First-principles data

| Crystal | Space group | System | expt. | Functional | Remark | Result |
|---|---|---|---|---|---|---|
| ordered Sr$_{0.5}$Ba$_{0.5}$H$_{2}$ | P4/mmm | (101) face, t$_{film}$ = 10.6 Å | - | PET-OMat-S (machine-learned potential) | - | surface energy σ 0.26 J m⁻² |
| NiMoP2 | P63/mmc | (10-10) surface, 8.7 Å film | - | PET-OMat-S (machine-learned potential) | - | surface energy σ 1.45 J m⁻² |
| In$_{2}$GaAlO$_{6}$ | R3 | - | - | PW91 | - | computed largest E$_{g}$ near the Fermi energy 1.884 eV; computed HOMO-LUMO energy gap ΔE$_{HL}$ 1.884 eV |
| Sc$_{2}$TiSiO$_{7}$ | Cm | (010) face, t$_{film}$ = 4.3 Å | - | PBE | - | ionisation energy 5.25 eV |
| VPtNi | Imm2 | - | - | PBEsol | - | density of states N(E) averaged over approximately E$_{F}$ ± 0.2 eV 0.832 states/eV per atom; ⟨v$_{F}$⟩ 3.480 10⁵ m/s |
| HfZrN2 | C2/m | (010) surface, 8.1 Å film | - | PBE | - | ⟨d$_{NN}$⟩ 2.176 angstrom; z$_{max}$ − z$_{min}$ of the slab's atomic positions 6.270 angstrom; shortest interatomic distance 2.132 angstrom |
| SnW2MoS8 | P3m1 | neutral S-on-W antisite (site 1 of 2), 36-atom cell, from the pure elements | - | PET-MAD-S 1.6 (machine-learned potential) | doubtful: it includes the strain energy of another functional's geometry | formation energy 5.44 eV |
| alpha-alumina | R-3c | - | volume = 8.47 Å³/atom (diffraction) | MACE-MPA-0+D3(BJ) (machine-learned potential) | - | volume per atom 8.6 Å3/atom |
| rock-salt scandium nitride | - | (001) face, t$_{film}$ = 15.8 Å | - | LDA | - | surface energy σ 1.51 J m⁻² |
| Li$_{2}$TaNbO$_{6}$ | R3 | neutral H interstitial ($\mathrm{H_{i}}$), vs. pure elements, 40 atoms/cell | - | PBEsol | - | formation energy 0.94 eV |
| FeCoO4 | P2/m | sheet, 2 layers | - | PBE+D3(BJ) | - | work function Φ 7.48 eV |
| cuprite cuprous oxide | - | neutral Cu monovacancy (VCu), 24-atom simulation cell | - | r2SCAN | - | mean outward displacement of first-shell atoms from the defect site -0.113 angstrom; maximum host-atom displacement 0.113 angstrom |
| InGa$_{5}$P$_{6}$ | Cm | (010) face, t$_{film}$ = 17.5 Å | - | r2SCAN | - | ionisation energy 5.54 eV |
| SrMg$_{2}$As$_{2}$ | P-3m1 | substitutional Li on the Mg site (LiMg), at a (0001) biaxial strain of -3% (ordered structure's axes), site fraction 1/12 | - | SCAN | doubtful: it includes the strain energy of another functional's geometry | ΔE$_{sub}$ 0.93 eV |
| Ru$_{2}$PtNi | P4mm | (110) face, t$_{film}$ = 7.6 Å | - | PBEsol | - | work function Φ 5.21 eV |
| Sn3Ge2 | P4/mbm | (100) surface, 4.0 Å film | - | r2SCAN | - | work function Φ 4.60 eV |
| CdTaVO$_{6}$ | Cm | (010) face, t$_{film}$ = 3.7 Å | - | PBE | doubtful: it includes the strain energy of another functional's geometry | surface energy σ 0.58 J m⁻² |
| Ga$_{2}$AlP$_{3}$ | - | (010) thin film, approx. thickness: 12 Å, orientation: {110} (parent cubic basis) | - | HSE06@PBE | - | ionisation energy 5.95 eV |
| 3C-gallium phosphide | - | (110) face, t$_{film}$ = 13.5 Å | electron affinity = 3.74 eV ((110) face, photoemission ionisation energy less the band gap) | PBEsol | - | electron affinity χ 4.45 eV |
| InAlN2 | I-42d | (110) surface, 5.0 Å film | - | HSE06 | - | electron affinity χ 3.95 eV |
| RuCoNiAl | F-43m | - | - | PBEsol | - | density of states N(E) averaged over approximately E$_{F}$ ± 0.2 eV 1.018 states/eV per atom; ⟨v$_{F}$⟩ 1.920 10⁵ m/s; spin polarization ratio near the Fermi energy 18.45 %; arithmetic mean of the Voigt and Reuss shear moduli 73.70 GPa; polycrystalline Young's modulus (Hill) 198.6 GPa; elastic stiffness constant C$_{11}$ 246.2 GPa |
| FeB-type YNi | - | (010) face, t$_{film}$ = 8.1 Å | - | PBEsol | - | work function Φ 3.45 eV |
| Cu$_{2}$NiSn | Ama2 | (100) face, t$_{film}$ = 6.5 Å | - | PBE | doubtful | density of states N(E) averaged over approximately E$_{F}$ ± 0.2 eV 0.594 states/eV per atom |
| Ga8TeSe3S4 | - | sheet | - | HSE06 | - | computed energy band gap 2.82 eV |
| AuSn2 | Fm-3m | - | AuSn2 (Pbca): formation enthalpy = -10.14 kcal/mol (298.15 K) | LDA | doubtful: it includes the strain energy of another functional's geometry | E$_{form}$ -0.16 eV/atom |
| In$_{5}$GaN$_{6}$ | P3m1 | neutral N monovacancy (VN) (site 3 of 6), vs. pure elements, 36 atoms/cell | - | MACE-MPA-0 (machine-learned potential) | - | formation energy 1.10 eV |
| PdNiSi$_{2}$ | P4mm | (110) face, t$_{film}$ = 9.1 Å | - | PBEsol | - | density of states N(E) averaged over approximately E$_{F}$ ± 0.2 eV 0.257 states/eV per atom |
| BiSb$_{3}$Te$_{2}$Se$_{4}$ | - | 2D sheet | - | PBE | doubtful: it includes the strain energy of another functional's geometry | E$_{form}$ -0.21 eV/atom |
| AlInO$_{3}$ | P6$_{3}$/mmc | (10-10) face, t$_{film}$ = 11.3 Å | - | PBE | - | ionisation energy 5.67 eV |
| Zr$_{2}$Hf$_{4}$C$_{5}$N | C2 | - | - | PBEsol | - | density of states N(E) averaged over approximately E$_{F}$ ± 0.4 eV 0.159 states/eV per atom |
| RhCo | R-3m | (10-10) face, t$_{film}$ = 6.1 Å | - | PBE | - | surface energy σ 2.22 J m⁻² |
| Sr$_{3}$As$_{4}$ | Fdd2 | (010) face, t$_{film}$ = 13.3 Å | - | HSE06@PBE | - | computed energy band gap 1.19 eV |